1. strontium zirconate (SrZrO3) (C2/m, No. 12): DFT-HSE06 calculated maximum bandgap in the neighbourhood of the Fermi energy 5.393 eV, calculated energy of the lowest unoccupied state relative to the highest occupied state 5.393 eV
2. LaHfNO2 (I212121): DFT-HSE06 calculated maximum bandgap in the neighbourhood of the Fermi energy 3.545 eV, calculated energy of the lowest unoccupied state relative to the highest occupied state 3.545 eV [experiment: LaHfNO2 (Pnma): band gap 3.35 eV]
3. YScAlInN4 (P2/m, No. 10), neutral Sc_Al, 32 atoms/cell: DFT-r2SCAN calculated maximum bandgap in the neighbourhood of the Fermi energy 1.625 eV, calculated energy of the lowest unoccupied state relative to the highest occupied state 1.625 eV
4. CuBS2 (I-42d, No. 122), As_Cu, 6.25% As doping: DSH calculated maximum bandgap in the neighbourhood of the Fermi energy 1.747 eV, calculated energy of the lowest unoccupied state relative to the highest occupied state 1.747 eV [experiment: CuBS2 (I-42d): optical gap 3.61 eV (at an unstated temperature, by diffuse reflectance, on a powder)]
5. LiNbO3-type ZnTiO3 (R3c): DFT-HSE06 calculated maximum bandgap in the neighbourhood of the Fermi energy 4.486 eV, calculated energy of the lowest unoccupied state relative to the highest occupied state 4.486 eV [experiment: ZnTiO3 (R-3): band gap 3.1 eV]
6. In2GaAl3As6 (P1, No. 1), Ge_Ga, 1 of 4 replaced: DFT (LDA) calculated maximum bandgap in the neighbourhood of the Fermi energy 0.319 eV, calculated energy of the lowest unoccupied state relative to the highest occupied state 0.000 eV
7. Cs2VF6 (Fm-3m, No. 225), Cr_V, 1 of 4 replaced: DFT-HSE06 (remark: doubtful: the cells may be in different spin or electronic states, so their differences needn't come from the stated change) calculated maximum bandgap in the neighbourhood of the Fermi energy 2.407 eV
8. HfTeH2 (R3m, No. 160), neutral V_H (site 1 of 2), 64 atoms/cell: DFT-HSE06 calculated maximum bandgap in the neighbourhood of the Fermi energy 0.992 eV, calculated energy of the lowest unoccupied state relative to the highest occupied state 0.000 eV
9. LuCuO2 (P63/mmc), Ti substituting for Lu, 1 in 8: DFT-HSE06 (remark: doubtful) calculated maximum bandgap in the neighbourhood of the Fermi energy 2.779 eV
10. Sr4HgPb2 (R-3m, No. 166), Sc_Sr (7-fold site), 1 of 16 replaced: PBE0 (remark: doubtful) calculated maximum bandgap in the neighbourhood of the Fermi energy 0.805 eV, calculated energy of the lowest unoccupied state relative to the highest occupied state 0.805 eV, total magnetic moment per cell 1 Bohr magnetons
11. Ag4TeO4S (P213, No. 198), Pb_Ag (3-fold site), 1 of 16 replaced: DFT-HSE06 calculated maximum bandgap in the neighbourhood of the Fermi energy 1.557 eV, calculated energy of the lowest unoccupied state relative to the highest occupied state 0.000 eV
12. Hf2CN4 (P-3m1, No. 164), Sn_Hf, 1 of 8 replaced: DFT-HSE06 calculated maximum bandgap in the neighbourhood of the Fermi energy 2.855 eV, calculated energy of the lowest unoccupied state relative to the highest occupied state 2.855 eV
13. Fr2NaAsBr6 (Fm-3m, No. 225), Ti_As, 1 of 4 replaced: DFT-HSE06 (remark: doubtful: the cells may be in different spin or electronic states, so their differences needn't come from the stated change) calculated maximum bandgap in the neighbourhood of the Fermi energy 2.820 eV, calculated energy of the lowest unoccupied state relative to the highest occupied state 2.820 eV
14. NaScAg2Cl6 (R3, No. 146), Au_Ag (site 2 of 2), 1 of 8 replaced: DFT-HSE06 calculated maximum bandgap in the neighbourhood of the Fermi energy 4.173 eV, calculated energy of the lowest unoccupied state relative to the highest occupied state 4.173 eV
15. ScIn6GaN8 (C2/m, No. 12): DFT-r2SCAN calculated maximum bandgap in the neighbourhood of the Fermi energy 0.723 eV, calculated energy of the lowest unoccupied state relative to the highest occupied state 0.723 eV
16. Ba3SrNb2O9 (P-3m1, No. 164): DFT-HSE06 calculated maximum bandgap in the neighbourhood of the Fermi energy 4.566 eV, calculated energy of the lowest unoccupied state relative to the highest occupied state 4.566 eV
17. Zn3S2Se (I-4m2, No. 119), Cd_Zn (next to 4 S), 1 of 15 replaced: DFT-HSE06 calculated maximum bandgap in the neighbourhood of the Fermi energy 2.838 eV, calculated energy of the lowest unoccupied state relative to the highest occupied state 2.838 eV
18. Mg2PbSnSe4 (Pmm2, No. 25), neutral Pb_Sn, 32 atoms/cell: DFT-HSE06 calculated maximum bandgap in the neighbourhood of the Fermi energy 1.261 eV, calculated energy of the lowest unoccupied state relative to the highest occupied state 1.261 eV
19. lithium hexafluoroplatinate(IV) (Li2PtF6) (P42/mnm, No. 136), neutral V_Pt, 36 atoms/cell: DD-PBE0 (remark: doubtful: the cell, or its vacuum, may be too small for this result) calculated maximum bandgap in the neighbourhood of the Fermi energy 2.506 eV
20. HgZn7S8 (P3m1), neutral Zn vacancy (site 2 of 7), 48-atom cell: DFT-r2SCAN calculated maximum bandgap in the neighbourhood of the Fermi energy 1.605 eV, calculated energy of the lowest unoccupied state relative to the highest occupied state 0.000 eV
21. Ga5AlP5As (P3m1), N substituting for P (site 1 of 5), 1 in 15: DFT-HSE06 calculated maximum bandgap in the neighbourhood of the Fermi energy 1.078 eV, calculated energy of the lowest unoccupied state relative to the highest occupied state 1.078 eV
22. ordered ZrS1.5Te0.5 (C2/m, No. 12), neutral V_Te, 36 atoms/cell: r2SCAN+D3(BJ) calculated maximum bandgap in the neighbourhood of the Fermi energy 0.578 eV, calculated energy of the lowest unoccupied state relative to the highest occupied state 0.000 eV
23. Ge6SSe4Te (P3m1, No. 156), neutral V_Te, 48 atoms/cell: DFT-HSE06 calculated maximum bandgap in the neighbourhood of the Fermi energy 0.440 eV, calculated energy of the lowest unoccupied state relative to the highest occupied state 0.440 eV
24. monoclinic barium orthotitanate, Fe_Ti, 1 of 4 replaced: TM calculated maximum bandgap in the neighbourhood of the Fermi energy 1.275 eV, calculated energy of the lowest unoccupied state relative to the highest occupied state 1.275 eV
25. CsGeO6I (P312, No. 149): DFT-HSE06 calculated maximum bandgap in the neighbourhood of the Fermi energy 4.539 eV, calculated energy of the lowest unoccupied state relative to the highest occupied state 4.539 eV
26. Mg2CrAl3S8 (R-3m, No. 166), neutral Mg_Al, 28 atoms/cell: TPSSh calculated maximum bandgap in the neighbourhood of the Fermi energy 1.699 eV, calculated energy of the lowest unoccupied state relative to the highest occupied state 0.000 eV, total magnetic moment per cell 5 Bohr magnetons, maximum local spin moment 2.894 Bohr magnetons
27. Sr3AlO4H (I4/mcm), S substituting for O, 1 in 16: DFT-r2SCAN calculated maximum bandgap in the neighbourhood of the Fermi energy 4.556 eV, calculated energy of the lowest unoccupied state relative to the highest occupied state 4.556 eV
28. SnZrGe2O7 (C2, No. 5): WC calculated maximum bandgap in the neighbourhood of the Fermi energy 2.898 eV, calculated energy of the lowest unoccupied state relative to the highest occupied state 2.898 eV
29. Ti5Pt3Ni2Ge5 (C2), neutral Ge vacancy (site 3 of 3), 30-atom cell: HISS calculated maximum bandgap in the neighbourhood of the Fermi energy 0.675 eV, calculated energy of the lowest unoccupied state relative to the highest occupied state 0.675 eV, total magnetic moment per cell 2 Bohr magnetons, maximum local spin moment 0.642 Bohr magnetons
30. CaV2O5 (Pmmn, No. 59), Mn_V, 1 of 8 replaced: DFT-r2SCAN calculated maximum bandgap in the neighbourhood of the Fermi energy 0.617 eV, calculated energy of the lowest unoccupied state relative to the highest occupied state 0.469 eV
31. In4GaP2As3 (C2, No. 5), Hg_In (next to 3 As and 1 P), 1 of 12 replaced: DFT-HSE06 calculated maximum bandgap in the neighbourhood of the Fermi energy 0.743 eV, calculated energy of the lowest unoccupied state relative to the highest occupied state 0.000 eV
32. ordered WS0.25Te1.75 (P1, No. 1), Ta_W (site 1 of 4), 1 of 8 replaced: DFT-HSE06 calculated maximum bandgap in the neighbourhood of the Fermi energy 0.827 eV, calculated energy of the lowest unoccupied state relative to the highest occupied state 0.000 eV